Simulation summary

At the rev-vdW-DF2 level, a sheet of MnNiCl2I2 [Cm] (1 layer) shows a formation enthalpy of -0.6 eV/atom.
At the DFT-LDA level, γ-CuTi-type TiAg shows a formation enthalpy of -0.1 eV/atom. Measurements on TiAg (P4/nmm) find a formation enthalpy of -3.199 kJ/mol (powder, direct synthesis calorimetry).
At the DFT (PBE) level, GeCO₄ [Cc] shows a formation enthalpy of -1.2 eV/atom.
At the PET-OMat-S (machine-learned potential) level, Sr4In2PN [Amm2] shows a formation enthalpy of -0.6 eV/atom.
According to DFT-LDA, Sn₂SSe [Pmc2₁] (remark: doubtful: it includes the strain energy of another functional's geometry) has a formation enthalpy of -0.5 eV/atom.
At the MACE-MPA-0 (machine-learned potential) level, Ga₃As₂Sb [Imm2] shows a formation enthalpy of -0.3 eV/atom.
According to DFT (PBEsol), Li₂GeTeO₆ [R3] has a formation enthalpy of -1.7 eV/atom.
At the rev-vdW-DF2 level, α-Si₃N₄ [P31c] (remark: doubtful: it includes the strain energy of another functional's geometry) shows a formation enthalpy of -1.2 eV/atom. When it is measured, the formation enthalpy is -828.9 kJ/mol (α).
At the DFT (PBEsol) level, In3Ga2As5 [Imm2] shows a formation enthalpy of -0.2 eV/atom.
According to DFT (r2SCAN), Sc₈AlGaN₁₀ [R3̄m] (remark: doubtful: it includes the strain energy of another functional's geometry) has a formation enthalpy of -1.9 eV/atom.
At the PET-MAD-S 1.6+D3(BJ) (machine-learned potential) level, an atomically thin sheet of W₂MoTe₂S₂Se₂ shows a formation enthalpy of -0.5 eV/atom.
At the DFT (PBEsol) level, HfTiO₄ [C2/m] shows a formation enthalpy of -3.4 eV/atom. When HfTiO4 (orthorhombic alpha-PbO2 type, disordered, Pbcn) is measured, the formation enthalpy is -2034 kJ/mol (powder, 298 K, oxide-melt solution calorimetry with tabulated oxide enthalpies).
At the DFT (PBEsol) level, Cd₂Zn₄Se₃Te₃ [P3m1] shows a formation enthalpy of -0.5 eV/atom.
At the rVV10 level, an atomically thin sheet of Sb₄S₃Se₃ shows a formation enthalpy of -0.2 eV/atom.
At the DFT (PBEsol) level, CuZnSe2 [R3m] shows a formation enthalpy of -0.4 eV/atom.
At the DFT-LDA level, Fe2AlO4 spinel [Fd-3m] (remark: doubtful: it includes the strain energy of another functional's geometry) shows a formation enthalpy of -2.0 eV/atom.
According to PET-OMAD-S+D3(BJ) (machine-learned potential), an atomically thin sheet of ScBiSb₂Te₆ [Cm] (thickness 1 layer) has a formation enthalpy of -0.3 eV/atom.
At the DFT (r2SCAN) level, Al3InSb4 [P-43m] shows a formation enthalpy of -0.2 eV/atom.
According to PBE+D3, Hg₂Al₃InSe₈ [C2] (remark: doubtful: it includes the strain energy of another functional's geometry) has a formation enthalpy of -0.6 eV/atom.
According to DFT (PBE), Ta₁₂GaGe₃ [Fm3̄] has a formation enthalpy of -0.1 eV/atom.
According to WC, Ba2ZrTiO6 [Fm-3m] has a formation enthalpy of -3.3 eV/atom.
At the MACE-MPA-0 (machine-learned potential) level, an atomically thin sheet of BiSbS₃ shows a formation enthalpy of -0.3 eV/atom.
According to SevenNet-0+D3(BJ) (machine-learned potential), GeSnO₄ [P2₁/c] has a formation enthalpy of -1.8 eV/atom.
At the PBE+D3(BJ) level, Sb₂Se₂Te [R3̄m] shows a formation enthalpy of -0.2 eV/atom.